{"formula": "Ti", "case": "(10-10)-oriented slab, ca. 14 Å thick, outermost titanium exchanged for tantalum", "xc": "GGA-PBE", "work function [eV]": 3.9}
{"formula": "BaSrTiSnO6", "sg": "No. 47", "xc": "HSE03", "theoretical band gap [eV]": 4.0}
{"formula": "Ge2Sb2Te5", "sg": "No. 8", "case": "Pb incorporated on the Sb sublattice (site 1 of 2), site fraction 1/8", "xc": "rev-vdW-DF2", "remark": "doubtful: it includes the strain energy of another functional's geometry", "substitution energy [eV]": -0.2}
{"formula": "B1 MgO", "expt.": "volume 9.35 Å³/atom (300 K, diffraction)", "xc": "GGA-PBEsol", "volume [Å³ per atom]": 9}